DFT results

We ran GGA-PBEsol on Ag5PS4Cl2 (space group Amm2) (remark: without LO-TO splitting) and found that its ω_max(Γ) is 501 cm⁻¹.
We ran r²SCAN on KSrCO3F (space group P-6m2) (+1.5% uniaxial strain along [0001]) (remark: without LO-TO splitting) and found that its ω_max(Γ) is 1441 cm⁻¹.
When HgCdSe2 (space group P3m1) (pressure: 2 GPa) is calculated with Stillinger-Weber (force field) (remark: without LO-TO splitting), the ω_max(Γ) is 257 cm⁻¹.
We ran MACE-MPA-0 (machine-learned potential) on ScZnInC2 (space group P-4m2) (remark: without LO-TO splitting) and found that its ω_max(Γ) is 486 cm⁻¹.
When B3P2As (space group I-4m2) (under uniaxial strain of -1% in the [100] direction) is calculated with GFN1-xTB (tight binding) (remark: without LO-TO splitting), the ω_max(Γ) is 771 cm⁻¹.
When MgCd2MnS4 (space group Pm) is calculated with MACE-MPA-0 (machine-learned potential) (remark: without LO-TO splitting), the ω_max(Γ) is 297 cm⁻¹.
We ran SevenNet-l3i5+D3(BJ) (machine-learned potential) on TiO2-II (space group Pbcn) (-0.5% uniaxial strain along [001]) (remark: without LO-TO splitting) and found that its ω_max(Γ) is 791 cm⁻¹. Experiment gives unstrained TiO2 (rutile, P42/mnm) a highest zone-centre phonon of 826 cm⁻¹ (B2g, highest Raman-active mode).
When Nb5C6 (space group P63/mcm) is calculated with PET-OMat-S (machine-learned potential) (remark: without LO-TO splitting), the ω_max(Γ) is 679 cm⁻¹.
When AlBNP (space group P3m1) is calculated with GGA-PBE (remark: without LO-TO splitting), the ω_max(Γ) is 827 cm⁻¹.
We ran GGA-PBEsol on TiAl (space group Pm-3m) (lattice fixed to that of ScAl) (remark: without LO-TO splitting) and found that its ω_max(Γ) is 236 cm⁻¹.
When rhombohedral Sb (space group R-3m) (at 4 GPa) is calculated with MACE-MPA-0 (machine-learned potential) (remark: without LO-TO splitting), the ω_max(Γ) is 118 cm⁻¹. When Sb (rhombohedral beta-antimony, R-3m) at ambient pressure is measured, the highest zone-centre phonon is 150.1 cm⁻¹ (Raman microscopy).
When SiO2 (space group I41/amd) (ε_biax = +3% in the (100) plane) is calculated with GGA-PBEsol (remark: without LO-TO splitting), the ω_max(Γ) is 954 cm⁻¹. As measured, unstrained SiO2 (rutile (stishovite), P42/mnm) has a highest zone-centre phonon of 967 cm⁻¹ (Raman scattering).